First-principles data

crystal; space group; system; expt.; functional; remark; volume [A^3/atom]
Rb2NbSeBr5; I4mm, no. 107; -; -; r2SCAN+D3(BJ)-ATM; -; 32
CaAlSnGe2; Cm, no. 8; -; -; PET-MAD-S 1.6 (machine-learned potential); doubtful; 24
Fr2Ga2Sb2O; C2/m, no. 12; -; -; r2SCAN+D3(BJ); -; 31
CaSn2S3; P-3m1, no. 164; -; -; DFT (LDA); -; 23
L12 TiIr3; Pm-3m, no. 221; -; volume 14.21 Å³/atom (diffraction); HSEsol; -; 14
C2HgN2; I-42d, no. 122; -; volume 20.90 Å³/atom (diffraction); PET-OMAD-S+D3(BJ) (machine-learned potential); -; 20
Bi2OS2; P4/nmm, no. 129; ε_biax = -1.5% in the (110) plane; -; rVV10; -; 22
CaF2 (calcium difluoride); Fm-3m, no. 225; uniaxial [111] strain of -1.5%; unstrained CaF2 (Fm-3m): volume 13.50 Å³/atom (100 K, diffraction); PET-OMAD-S (machine-learned potential); -; 13
IrAsSe; P213, no. 198; -; -; MACE-MPA-0 (machine-learned potential); -; 18
Ti2VC2Si; P63mc, no. 186; -; -; rSCAN; -; 11
Pb3SnSe4; R-3m, no. 166; -; -; DFT-PBEsol; -; 28
AuInPd2; P4/mmm, no. 123; -; -; DFT-PBEsol; -; 16
K2Mg2AsP; P4mm, no. 99; 1:1 superlattice; -; DFT (LDA); -; 24
Pt4SiP; R-3m, no. 166; -; -; PET-OMat-S (machine-learned potential); -; 16
L12 Ni3Ge; -; ε_biax = -4.5% in the (111) plane; -; DFT-PBEsol; -; 10
Mg6SSe5; C2/m, no. 12; -; -; DFT-PBEsol; -; 20
MgNaAgSnS4; I-4; +1.6% uniaxial strain along [001]; -; PET-OMat-S (machine-learned potential); -; 26
TaOs2In; Fm-3m, no. 225; -; -; DFT-PBEsol; -; 16
LiK2BiCl6; R3, no. 146; -; -; PBEsol+D3(BJ); doubtful; 26
TaSnSe2; P-6m2, no. 187; -; -; HSE12s; -; 23
chalcopyrite MgSiAs2; I-42d; -; -; rMS-RPBEl; -; 24
Hf4NiGe; I422; -; -; SCAN; -; 18
In4P2AsSb; P-42m, no. 111; -; -; MS2; -; 28
Cu2InGaW4O16; C2, no. 5; -; -; DFT-HSE06; -; 11
HfZr2Cu; P4/mmm, no. 123; ε_biax = +0.8% in the (001) plane; -; DFT-r2SCAN; -; 20
Cs2OsO2Cl4; C2/m; -; -; DFT-PBEsol; -; 26
InGa3P3As; R3m, no. 160; ε_biax = -1.5% in the (0001) plane; -; rVV10; -; 23
Ag3TlTiS4; P-43m, no. 215; -; -; PET-OMat-S (machine-learned potential); -; 26
K2CaZn2Te4; C2/m, no. 12; -; -; DFT-PBEsol; -; 32
ZnGeO3; Amm2; +2% uniaxial strain along [010]; -; DFT-r2SCAN; -; 14
TiV2C2; Immm; -; -; r2SCAN+D3(BJ); -; 11
Cu2HgGeS2Se2; Fmm2; -; -; DFT-r2SCAN; -; 22